Computed values

MgGe4S2 (R-3m) was studied in HSE06+D3, where its calculated smallest direct band-gap energy Eg,dir equals 1.21 eV, its crystallographic density Dx equals 4.26 g/cc and its energy above the convex hull of competing phases equals 20 meV per atom.

AuGaO2 (R-3m) was studied in HSE06, where its calculated smallest direct band-gap energy Eg,dir equals 2.98 eV.

Within r²SCANh, Rb4Hf4Ge3O16 (Pba2) is found to have a calculated smallest direct band-gap energy Eg,dir of 4.92 eV, a crystallographic density Dx of 4.62 g/cc and an energy above the convex hull of competing phases of 31 meV per atom.

ZnGaSnAs3 (Cm) was studied in HSE06, where its calculated smallest direct band-gap energy Eg,dir equals 0.81 eV.

Within HSE06, rubidium tetracyanoborate (RbBC4N4) (I41/a) is found to have a calculated smallest direct band-gap energy Eg,dir of 7.91 eV.

Within r²SCAN+rVV10, TlTaW2Te6 (P-62m) is found to have a calculated smallest direct band-gap energy Eg,dir of 0.77 eV.

HgZn2Be7Te10 (P-4m2) was studied in HSE06, where its calculated smallest direct band-gap energy Eg,dir equals 2.17 eV.

NaAg5Si3O9 (P21/c) was studied in HSE06, where its calculated smallest direct band-gap energy Eg,dir equals 2.65 eV.

Cd2ZnGaSi2As5S (P1) was studied in HSEsol, where its calculated smallest direct band-gap energy Eg,dir equals 1.63 eV, its calculated SOC-corrected band gap equals 1.57 eV, its crystallographic density Dx equals 5.05 g/cc and its energy above the convex hull of competing phases equals 22 meV per atom.

bismuth oxytelluride (Bi2O2Te) (I4/mmm) was studied in HSE06, where its calculated smallest direct band-gap energy Eg,dir equals 1.72 eV.

GdSbSiO6 (P312) was studied in HSE06, where its calculated smallest direct band-gap energy Eg,dir equals 6.02 eV and its calculated SOC-corrected band gap equals 5.74 eV.

Within HSE06, KAuS (C2/m) is found to have a calculated smallest direct band-gap energy Eg,dir of 2.66 eV and a calculated SOC-corrected band gap of 2.51 eV.

When Gd2O3 (C2/m) is measured, the optical gap is 5.1 eV (roughly, at an unstated temperature, by electron energy-loss spectroscopy, on a thinned polycrystal). B-gadolinia was studied in HSE06, where its calculated smallest direct band-gap energy Eg,dir equals 5.29 eV.

CaNiCo2O6 (Pnma) was studied in HSE06, where its calculated smallest direct band-gap energy Eg,dir equals 1.75 eV.

Experimentally, BeTe (F-43m) has a smallest direct gap of 4.2 eV. Within HSE06, B3 beryllium telluride is found to have a calculated smallest direct band-gap energy Eg,dir of 4.48 eV.

Within HSE06, Ca7Ge2Bi2 (R-3m) is found to have a calculated smallest direct band-gap energy Eg,dir of 1.36 eV.